RhSn intermetallic (space group Pnma, orthorhombic), biaxial ε_∥ = +1.2%, (100) plane / DFT-r2SCAN / longest distance from Rh to its first shell of neighbours: 2.905 Å / strain normal to the (100) plane: -1.119 %
β-Si3N4 (space group P63/m) / PBEsol+D3(BJ) / mean electronic relative permittivity: 4.311 / long-wavelength refractive index (mean over directions): 2.076 / birefringence (extraordinary less ordinary index): 0.019; vs experimental value: electronic permittivity = 4, refractive index = 2.04 (β, single crystal, at 589 nm, along c, immersion)
Ba2HfGeO6 (space group P4/mmm, tetragonal) / DFT-r2SCAN (remark: doubtful) / hole mass (harmonic mean over directions): 1.225 m_e
NbW3S7Te (space group P3m1) / SCAN+rVV10 / volume: 19.2 Å³/atom